Within DFT-PBEsol, KNa2AgO2 in I4mm, #107 (remark: without LO-TO splitting) is found to have an ω_max(Γ) of 533 cm-1. Within PET-OMat-S (machine-learned potential), NiSi (nickel monosilicide) in Pmmn, #59 (-1.2% uniaxial strain along [010]) is found to have a cell volume per atom of 11.6 Å³/atom. Experimentally, unstrained NiSi (Pnma) has a volume of 12.09 Å³/atom (diffraction). La2Pt2GaAs in Imm2, #44 was studied in SevenNet-0 (machine-learned potential), where its lowest zone-center optical phonon frequency (negative if imaginary) equals 39.68 cm-1. NaAgSe in P4/nmm was studied in DFT-PBEsol, where its lowest zone-center optical phonon frequency (negative if imaginary) equals 43.20 cm-1. CuSbF4 in Cmmm, #65 (at 8 GPa) was studied in DFT-PBEsol (remark: doubtful), where its a-axis length equals 6.470 angstrom. Within MACE-MPA-0 (machine-learned potential), NbMo2CrN4 in P-3m1, #164 (remark: without LO-TO splitting) is found to have an ω_max(Γ) of 582 cm-1. Within PBE+D3(BJ), ordered W0.5Mo0.5S2 in R3m, #160 (+3% uniaxial strain along [1-100], other dimensions held) is found to have a hole eff. mass (directional harmonic avg.) of 0.622 m0, a ΔE vs. the undeformed cell of 10.78 meV atom⁻¹ and a uniaxial tensile stress (negative in compression) of 6.662 GPa. LiBiF6 (lithium hexafluorobismuthate) in R-3, #148 was studied in PBE+D3, where its electron effective mass m* equals 1.28 m0. Within PBEsol0, HfZrO4 in Cmmm is found to have a calculated direct band gap of 6.015 eV. YScInN3 in I4mm, #107 (+1.5% biaxial strain in the (110) plane) was studied in DFT-PBE, where its cell volume per atom equals 13.5 Å³/atom. Within DFT-PBEsol, Cd5Mg2S7 in R3m, #160 is found to have a ρ_calc of 4.103 g/cm³, an average nearest-neighbor distance of 2.489 angstrom, an a-axis length of 4.091 angstrom, a c-axis lattice parameter of 69.96 angstrom and a mean bond length between the Mg site and its 4 nearest neighbours of 2.463 angstrom. Within HSE06@PBE, ordered Hf0.8Zr0.2Se2 in P-3m1, #164 (+1.2% biaxial strain in the (0001) plane) is found to have a calculated energy gap of 1.01 eV.